First-principles data

At the hybrid DFT (HSE06) level, the neutral point defect Rh<sub>La</sub> (9-fold site) in tetragonal lanthanum rhodium germanide (La<sub>8</sub>RhGe<sub>5</sub>) (I-4, no. 82) (28-atom host supercell, chemical potentials taken from the elemental phases) (remark: doubtful: it includes the strain energy of another functional's geometry) shows a formation energy of 1.64 eV. At the r2SCAN+D3(BJ) level, a neutral Mg-on-Sn antisite in Mg4Ag3Sn (R-3m) (32-atom cell, from the pure elements) (remark: doubtful: it includes the strain energy of another functional's geometry) shows a formation energy of 0.31 eV. According to hybrid DFT (HSE06), a neutral Mg vacancy (site 1 of 3) in CaMg5P4 (P-3m1) (40-atom cell) has a theoretical largest gap near E<sub>F</sub> of 1.851 eV and a theoretical electronic gap between occupied and empty levels of 0.000 eV. At the DFT (r2SCAN) level, the rhombohedral SnGeSeTe (11-20) surface (R3m, no. 160) (film thickness 8.4 Å) shows a surface energy of 0.24 J/m2. According to hybrid DFT (HSE06), the monoclinic Ca<sub>2</sub>ZnNAs (100) surface (P2<sub>1</sub>/m, no. 11) (film thickness 12.7 Å) has a VBM depth below vacuum of 2.71 eV. According to DFT (PBEsol), the (010) surface of ScPdAu4 (C2/m) (4.3 Å film) has a DOS near E<sub>F</sub> (about ±0.2 eV) of 0.662 states/eV per atom. According to rVV10, the neutral point defect Cu<sub>i</sub> in monoclinic MnGeCl<sub>4</sub> (C2/m, no. 12) (36-atom host supercell, chemical potentials taken from the elemental phases) has a formation energy of 2.00 eV. According to SG4, cubic Ta-Sn-Au compound Ta<sub>12</sub>Sn<sub>3</sub>Au (Fm-3, no. 202) has a DOS near E<sub>F</sub> (about ±0.4 eV) of 1.052 states/eV per atom and a mixing energy relative to Ta<sub>3</sub>Sn and Ta<sub>3</sub>Au in the Pm-3n structure of 20.21 meV atom⁻¹. According to DFT (r2SCAN), a (10-10) slab of hexagonal rhodium nickel phosphide (RhNiP) (P-62m, no. 189) (film thickness 20.4 Å) has a theoretical band-gap energy of 0.00 eV. At the DFT (r2SCAN) level, tetragonal Ga-Al compound Ga<sub>2</sub>Al (P4/mmm, no. 123) shows an a-axis length of 2.890 Å and a lattice parameter c of 6.354 Å. According to DFT (PBEsol), the point defect Ir<sub>Co</sub> (11-fold site) in hexagonal calcium cobalt arsenide (CaCo<sub>6</sub>As<sub>4</sub>) (P-6m2, no. 187) (1 in every 18 substituted) has a DOS near E<sub>F</sub> (about ±0.4 eV) of 0.684 states/eV per atom. According to OFR2, SrAu2SnSe4 (I222) (remark: doubtful) has an electron band mass of 0.51 m_0. At the AFQMC level, SbSeBr (P3m1) shows a cohesive energy E<sub>c</sub> of 2.699 eV atom⁻¹. According to DFT (r2SCAN), the monoclinic Ca-Pt-In compound Ca<sub>2</sub>Pt<sub>2</sub>In (100) surface (C2/c, no. 15) (film thickness 14.5 Å) has a surface energy of 1.08 J/m2. At the hybrid DFT (HSE06) level, Ca2Ta2O7 (C2/m) shows a theoretical minimum direct band gap of 6.455 eV. According to r2SCAN+D3(BJ)-ATM, the point defect Sb<sub>Te</sub> (site 2 of 2) in monoclinic Ag<sub>2</sub>Ga<sub>2</sub>SeTe<sub>3</sub> (C2, no. 5) (1 in every 12 substituted) has a total spin moment per cell of 0.929 Bohr magnetons and a max. atomic spin moment m<sub>s</sub> of 0.217 Bohr magnetons. According to DFT (r2SCAN), monoclinic Ti<sub>3</sub>VZnAlC<sub>2</sub> (Cm, no. 8) has a density ρ of 4.877 g/cm^3, a mean nearest-neighbour (NN) spacing of 2.240 Å, an a-axis length of 27.39 Å, a lattice parameter b of 3.013 Å, a lattice parameter c of 5.226 Å and an interaxial angle β in the conventional cell of 100.9 °. According to DFT (PBEsol), tetragonal Ba<sub>2</sub>CrO<sub>3</sub>F (P4/nmm, no. 129) has a max. atomic spin moment m<sub>s</sub> of 2.348 Bohr magnetons. At the DFT (PBEsol) level, the neutral point defect Mo<sub>W</sub> in tetragonal WMoGeSi<sub>3</sub> (P4mm, no. 99) (supercell of 24 atoms) shows a DOS near E<sub>F</sub> (about ±0.4 eV) of 0.156 states/eV per atom. According to DFT (r2SCAN), rhombohedral Co<sub>3</sub>RhAs<sub>4</sub>S<sub>4</sub> (R3, no. 146) has a harmonic mean of the directional hole effective masses of 0.505 m_0, a median of the optical transition energies of 3.176 eV and a mixing energy relative to RhAsS and CoAsS in the P213 structure of 10.70 meV atom⁻¹. At the DFT (PBEsol) level, zinc-blende cadmium(II) sulfide (F-43m, no. 216) shows a V/N of 24.8 Å³ per atom. Experiment gives it a volume of 24.81 Å³/atom (diffraction). According to DFT (r2SCAN), the tetragonal Sr-Hf-Pd compound SrHfPd<sub>2</sub> (110) surface (P4/mmm, no. 123) (film thickness 4.8 Å) has a vacuum work function of 2.85 eV. At the hybrid DFT (HSE06) level, Cu substituting for Zn (6-fold site) in SrZn5 (P6/mmm) (1 in 30) shows a substitutional energy of 0.14 eV. According to r2SCAN-L, the point defect Cu<sub>Ni</sub> in cubic Ni-Al compound NiAl<sub>7</sub> (Fm-3m, no. 225) (1 in every 4 substituted) has a substitutional energy of 0.63 eV. At the DFT (PBEsol) level, tetragonal Pt<sub>2</sub>Pd<sub>10</sub>AsP (I4/mmm, no. 139) shows a DOS near E<sub>F</sub> (about ±0.4 eV) of 0.785 states/eV per atom and a mixing energy relative to PtPd<sub>5</sub>As and PtPd<sub>5</sub>P in the P4/mmm structure of 2.950 meV atom⁻¹. At the rev-vdW-DF2 level, the tetragonal Mg-Pd-Ag compound Mg<sub>5</sub>PdAg<sub>4</sub> (110) surface (P4/mmm, no. 123) (film thickness 9.2 Å) shows a vacuum work function of 4.14 eV. According to HSE06+D3(BJ), the point defect Te<sub>Se</sub> (next to 2 Ir and 1 Ni) in monoclinic iridium nickel selenide (IrNiSe<sub>4</sub>) (C2/m, no. 12) (1 in every 24 substituted) has a DOS near E<sub>F</sub> (about ±0.4 eV) of 0.255 states/eV per atom. At the MACE-MPA-0 (machine-learned potential) level, TaPt (P4/nmm) shows a V/N of 16.7 Å³ per atom. At the hybrid DFT (HSE06) level, a film, in (001) orientation, of nickel copper telluride (NiCuTe) (roughly 12 angstroms thick, using the ordered phase's crystallographic axes, outermost copper atoms replaced by iron) shows a DOS near E<sub>F</sub> (about ±0.2 eV) of 0.218 states/eV per atom, a spin polarisation of the electronic states near the Fermi level of 13.94 % and a max. atomic spin moment m<sub>s</sub> of 3.350 Bohr magnetons. At the DFT (PBEsol) level, the (001) surface of ScAu4 (I4/m) (4.0 Å film) shows a vacuum work function of 4.51 eV. According to DFT (r2SCAN), trigonal BaAlSiH (P3m1, no. 156) has an E<sub>onset</sub> (α = 10 μm⁻¹) of 1.540 eV, a R at 589 nm of 43.53 %, a refractive index at 589 nm of 4.592, an extinction coefficient k at 589 nm of 1.122, a refractive index at 193 nm of 0.869 and an extinction coefficient k at 193 nm of 1.762. At the DFT (r2SCAN) level, cubic strontium titanium gallium oxide (Sr<sub>2</sub>TiGaO<sub>6</sub>) (Fm-3m, no. 225) shows a DOS near E<sub>F</sub> (about ±0.4 eV) of 0.574 states/eV per atom.